Computed values

SrAg5 (P6/mmm), +1.5% biaxial strain in the (11-20) plane by CHGNet 0.3.0 (machine-learned potential) (remark: without LO-TO splitting) → highest zone-center phonon frequency 171 cm⁻¹
V3N (P6322), on the lattice of W3N by HSEsol (remark: without LO-TO splitting) → highest zone-center phonon frequency 592 cm⁻¹
Y3PS2 (Immm) by LDA (remark: without LO-TO splitting) → highest zone-center phonon frequency 332 cm⁻¹
TiCo2Pt (P4/mmm), -1.5% biaxial strain in the (001) plane by r²SCAN (remark: doubtful; without LO-TO splitting) → highest zone-center phonon frequency 265 cm⁻¹
LuTaO4 (Cmc21), on the lattice of LaTaO4 by PBEsol (remark: without LO-TO splitting) → highest zone-center phonon frequency 870 cm⁻¹
antiperovskite Sr3PbO (Pm-3m), +1% biaxial strain in the (110) plane by AM05 (remark: without LO-TO splitting) → highest zone-center phonon frequency 244 cm⁻¹
TiOsCoGa (F-43m) by vdW-DF3-opt2 (remark: without LO-TO splitting) → highest zone-center phonon frequency 259 cm⁻¹
Na4H2O2BrCl (Pm) by PET-OMat-S (machine-learned potential) (remark: without LO-TO splitting) → highest zone-center phonon frequency 3684 cm⁻¹
YPt2Si2 (I4/mmm) by PET-OMat-S (machine-learned potential) (remark: without LO-TO splitting) → highest zone-center phonon frequency 443 cm⁻¹
L12 TiRh3, -3% uniaxial strain along [001] by HSE06 (remark: without LO-TO splitting) → highest zone-center phonon frequency 243 cm⁻¹
MoCu2Ni (P4/mmm) by MACE-MPA-0 (machine-learned potential) (remark: doubtful: it relaxed to a cell whose proportions differ from the given one's by over 8%; without LO-TO splitting) → highest zone-center phonon frequency 230 cm⁻¹
Ti2InP (P63/mmc) by MACE-MPA-0 (machine-learned potential) (remark: without LO-TO splitting) → highest zone-center phonon frequency 392 cm⁻¹
SrPdP (I41md), -1.5% uniaxial strain along [100] by r²SCAN (remark: without LO-TO splitting) → highest zone-center phonon frequency 306 cm⁻¹
Hf2TiS2Se4 (P3m1), -4.5% biaxial strain in the (0001) plane by r2SCAN+D3(BJ) (remark: without LO-TO splitting) → highest zone-center phonon frequency 352 cm⁻¹
GaAl4SbAs4 (Imm2), at 6 GPa by GFN1-xTB (tight binding) (remark: without LO-TO splitting) → highest zone-center phonon frequency 412 cm⁻¹
Li2BaTiO4 (I-42m) by rigid-ion Morse (force field) (remark: without LO-TO splitting) → highest zone-center phonon frequency 739 cm⁻¹
ordered InP0.8Sb0.2 (Cm) by HSE06 (remark: without LO-TO splitting) → highest zone-center phonon frequency 334 cm⁻¹
ordered Sc0.5Ga0.5N (P3m1) by PBEsol (remark: without LO-TO splitting) → highest zone-center phonon frequency 618 cm⁻¹
MgScTiCSn (Pmmm), +0.75% uniaxial strain along [010] by r²SCAN (remark: without LO-TO splitting) → highest zone-center phonon frequency 583 cm⁻¹
ScLaPt2Al2 (P-3m1) by PBEsol (remark: without LO-TO splitting) → highest zone-center phonon frequency 331 cm⁻¹
Al4SnO8 (C2/m) by PBEsol (remark: without LO-TO splitting) → highest zone-center phonon frequency 843 cm⁻¹
wurtzite AlN (P63mc), -2.4% biaxial strain in the (10-10) plane by r²SCAN (remark: without LO-TO splitting) → highest zone-center phonon frequency 772 cm⁻¹ [experimental value: AlN (F-43m): highest zone-centre phonon 646 cm⁻¹ (film, infrared spectroscopic ellipsometry)]
WV (Pm-3m) by r²SCAN (remark: without LO-TO splitting) → highest zone-center phonon frequency 285 cm⁻¹
TiWPtAl3 (Amm2) by r²SCAN (remark: without LO-TO splitting) → highest zone-center phonon frequency 380 cm⁻¹